DFT results

ScCu9Al2 [C2/m], neutral Al-on-Cu antisite (7-fold site), 36-atom cell, from the pure elements by r2SCAN+D3(BJ)-ATM (remark: doubtful: it includes the strain energy of another functional's geometry) => defect formation energy -0.73 eV
(11$\bar{2}$0) V$_{2}$GaC surface [R$\bar{3}$m, rhombohedral], 4.4 Å slab by PET-MAD-S 1.6 (machine-learned potential) => surface energy σ 2.74 J/m2
(10$\bar{1}$0) RhIn$_{2}$ surface [P$\bar{6}$2m, hexagonal], 12.8 Å slab by HSE06 (remark: doubtful: it includes the strain energy of another functional's geometry) => surface energy σ 1.01 J/m2
TiNb2Ge6 [C222] by optB86b-vdW (remark: doubtful: it includes the strain energy of another functional's geometry) => E$_{f}$ -0.42 eV per atom
(11$\bar{2}$0) NaInSe$_{2}$ surface [R$\bar{3}$m, rhombohedral], 7.9 Å slab by PBE0@PBE => calculated lowest direct bandgap 3.315 eV
V$_{5}$B$_{2}$Ge [I4/mcm, tetragonal], v$_{V}$ (q = 0) defect (14-fold site), cell size N$_{atoms}$ = 32 by HSE06 => density of states within about 0.4 eV of the Fermi energy 0.332 states/eV per atom
MgAu2O4 [C2/c], neutral Mg vacancy, 28-atom cell by r2SCAN => total spin moment m$_{s}$ of the cell 2 μ_B, largest local magnetic moment (spin contribution) 0.418 μ_B
HgZnS2 [Cm], (010) surface, 3.9 Å film by r2SCAN+SOC (remark: doubtful: it includes the strain energy of another functional's geometry) => surface energy σ 0.29 J/m2
FeZn$_{6}$ [Fm$\bar{3}$m, cubic], Co$_{Fe}$ defect, 1/4 substitution by PBEsol => lattice parameter a 7.335 Å, mean distance between the dopant and its 12 nearest neighbours 2.594 Å, lattice volume change on a per-atom basis 0.095 %
VSnSe$_{4}$ [C2/m, monoclinic], isolated sheet, 1L by r2SCAN+D3(BJ) => E$_{vac}$ − E$_{F}$ 5.78 eV
ordered In$_{0.75}$Ga$_{0.25}$Se [R3m, rhombohedral], V$_{Se}$ (q = 0) defect (site 3 of 4), cell size N$_{atoms}$ = 32 by SG4 => calculated highest occupied to lowest unoccupied eigenvalue gap 0.158 eV
alpha-Bi, Sn$_{Bi}$ defect, 1/32 substitution by HSE06 (remark: doubtful) => density of states within about 0.4 eV of the Fermi energy 0.191 states/eV per atom
ordered W$_{0.75}$Mo$_{0.25}$Si$_{2}$ [Cmmm, orthorhombic], V$_{W}$ (q = 0) defect (site 1 of 2), 24 atoms per supercell, pure elements as reference by r2SCAN => defect formation energy 3.88 eV
FrNa$_{2}$SbS$_{4}$ [I$\bar{4}$2m, tetragonal], P$_{Sb}$ defect, 1/4 substitution by r2SCAN => substitution energy E$_{sub}$ -0.59 eV
A15 Nb$_{3}$Si, Mg$_{Nb}$ defect, 1/24 substitution by r2SCAN => lattice parameter a 5.105 Å, mean distance between the dopant and its 14 nearest neighbours 3.008 Å, lattice volume change on a per-atom basis 0.394 %
(010) AgCo$_{2}$NiF$_{8}$ surface [Cmmm, orthorhombic], 10.2 Å slab by r2SCAN (remark: not the ground state) => surface energy σ 0.36 J/m2
Lu3Pd4 [R-3], neutral Pd vacancy (site 2 of 3), 28-atom cell, Lu-rich by r2SCAN => defect formation energy 0.11 eV
ordered InSe$_{0.75}$S$_{0.25}$ [Pm, monoclinic], isolated sheet, 1L by HSE06+D3 (remark: doubtful) => ionization energy 6.58 eV
Ba$_{2}$Pd$_{3}$AgSb$_{4}$ [P$\bar{4}$m2, tetragonal] by PBEsol => density of states within about 0.4 eV of the Fermi energy 0.440 states/eV per atom
(001) Ag$_{2}$In surface [Cmcm, orthorhombic], 9.6 Å slab by HSE06 (remark: doubtful) => E$_{vac}$ − E$_{F}$ 4.30 eV
(11$\bar{2}$0) MnFe surface [R$\bar{3}$m, rhombohedral], 6.1 Å slab by PBEsol (remark: doubtful) => E$_{vac}$ − E$_{F}$ 4.14 eV
Cu$_{2}$Te [Cmcm, orthorhombic], isolated sheet, 1L by r2SCAN+D3(BJ) (remark: doubtful) => energy of cleavage 0.70 J/m2
TaPtSSe$_{3}$ [P3m1, trigonal], Cl$_{Se}$ defect (site 3 of 3), 1/12 substitution by rVV10 => substitution energy E$_{sub}$ 0.02 eV
(100) ordered Sr$_{0.5}$Ca$_{0.5}$NbO$_{3}$ surface [I$\bar{4}$2m, tetragonal], 5.6 Å slab by r2SCAN => E$_{vac}$ − E$_{F}$ 2.76 eV
Rb2NaRhF6 [Fm-3m] by PBEsol => average volume per atom 15.2 Å³/atom [lab value: volume = 15.31 Å³/atom (diffraction)]
Zr6GaSb2 [P-62m] by PBEsol => K$_{0}$ 122 GPa
(010) Au$_{2}$Ag$_{7}$Ga$_{2}$ surface [C2/m, monoclinic], 8.0 Å slab by PBEsol => surface energy σ 1.22 J/m2
(11$\bar{2}$0) ordered W$_{0.5}$Mo$_{0.5}$AlN$_{2}$ surface [P3m1, trigonal], 7.5 Å slab by PBEsol => E$_{vac}$ − E$_{F}$ 3.89 eV
CoPt$_{3}$ [Pm$\bar{3}$m, cubic], Rh$_{Co}$ defect, 1/8 substitution by PBEsol (remark: doubtful) => total spin moment m$_{s}$ of the cell 20.07 μ_B
Ba$_{3}$Hf$_{2}$VO$_{9}$ [P$\bar{3}$m1, trigonal], Cu$_{i}$ (q = 0) defect, cell size N$_{atoms}$ = 30 by HSE06 => total spin moment m$_{s}$ of the cell 3 μ_B, largest local magnetic moment (spin contribution) 1.610 μ_B
SnPtS$_{2}$Te$_{2}$ [Imm2, orthorhombic], P$_{Te}$ defect (next to 2 Pt and 1 Sn), 1/8 substitution by r2SCAN => lattice parameter a 7.444 Å, lattice parameter b 7.995 Å, unit cell dimension c 10.56 Å, mean distance between the dopant and its 3 nearest neighbours 2.445 Å, lattice volume change on a per-atom basis -1.891 %
Fe3Ni8 [C2/m], (001) surface, 8.6 Å film by PBEsol => density of states within about 0.2 eV of the Fermi energy 0.968 states/eV per atom, spin polarization around the Fermi energy -65.86 %, largest local magnetic moment (spin contribution) 2.938 μ_B